First-principles data

vacancy-ordered double perovskite Cs₂TeCl₆, -1.5% uniaxial strain along [110] / HSE06@PBE / calculated smallest direct gap 3.603 eV
In5GaN6 (P3m1), -3% uniaxial strain along [11-20], other dimensions held / r2SCAN+rVV10 (remark: doubtful: the gap is so narrow that the bands may be crossed or inverted) / calculated smallest direct gap 0.126 eV
orthorhombic tridymite (SiO2) (C2221), +4.5% uniaxial strain along [010], other dimensions held / PBEsol / calculated smallest direct gap 5.499 eV [expt.: unstrained SiO2 (P42/mnm): optical gap 8.75 eV (single crystal, 290 K, optical absorption threshold)]
PtZrSe₄, two-dimensional (2D) nanosheet / HSE06@PBE / calculated smallest direct gap 1.317 eV